First-principles data

Compound	Symmetry	Theory	Mean atomic volume [Å3/atom]	experiment
Ag2InGaO4	P2/m	DFT-r2SCAN	13.3	-
ZrTa3B4	Pmm2	DFT-r2SCAN	11.8	-
LaYbSe3	Cmcm	r2SCAN+rVV10	26.8	volume = 26.41 Å³/atom (diffraction)
Ca<sub>2</sub>BiO<sub>2</sub>(AsO<sub>4</sub>)	#36	r2SCAN0	14.5	volume = 14.75 Å³/atom (diffraction)
CrB-type nickel monoboride	-	DFT-r2SCAN	7.9	volume = 8.02 Å³/atom (diffraction)
B2 PdAl	Pm-3m	DFT-r2SCAN	14.2	-
K<sub>3</sub>SeI	#62	r2SCAN+rVV10	43.0	-
Li<sub>7</sub>NbO<sub>6</sub>	#1	DFT-HSE06	8.9	-
NbMoO4	Cmmm	DFT-r2SCAN	11.8	-
PZT 50/50	#99	DFT-r2SCAN	13.8	-
Er<sub>2</sub>FeSi<sub>2</sub>	#12	DFT-r2SCAN	18.7	volume = 18.53 Å³/atom (diffraction)
Sc4TiN5	R-3m	r2SCAN+rVV10	10.8	-
Li2In2SiS6	Cc	r2SCAN+rVV10	21.8	volume = 21.87 Å³/atom (296 K, diffraction)
WRh	#51	DFT-r2SCAN	14.6	-
CuAlP2S6	P21/c	DFT-r2SCAN	20.8	-
LiV15C8	Cm	DFT-r2SCAN	10.8	-
Sr<sub>2</sub>SiTe<sub>2</sub>S<sub>2</sub>	#11	r2SCAN+rVV10	28.3	-
NdGa3(BO3)4	R32	DFT-HSE06	9.8	volume = 9.77 Å³/atom (diffraction)
potassium zirconate	#62	r2SCAN+rVV10	17.5	volume = 18.20 Å³/atom (diffraction)
HfIr	#11	DFT-r2SCAN	17.6	-
V2Te2O9	Fdd2	r2SCAN+rVV10	12.9	volume = 13.21 Å³/atom (diffraction)
SrGdBi	P4/nmm	r2SCAN+rVV10	34.4	-
V<sub>2</sub>WMo	#216	DFT-r2SCAN	14.5	-
Mg2SnS4	Pnma	DFT-r2SCAN	21.8	-
FeBe12	I4/mmm	DFT-r2SCAN	8.1	-
delafossite AgScO<sub>2</sub>	-	DFT-r2SCAN	13.8	-
NaLi<sub>23</sub>Mn<sub>4</sub>Cl<sub>32</sub>	#12	r2SCAN+U	18.4	-
PdAl<sub>7</sub>W<sub>12</sub>O<sub>48</sub>	#1	DFT-r2SCAN	15.3	-
Sc<sub>2</sub>Ni<sub>2</sub>Cu	#71	DFT-r2SCAN	15.2	-
Ba5Tl2I2	Cmce	r2SCAN+rVV10	43.4	-
Co<sub>3</sub>Ir<sub>5</sub>	#15	DFT-r2SCAN	13.1	-
La<sub>5</sub>Ga	#12	DFT-r2SCAN	34.5	-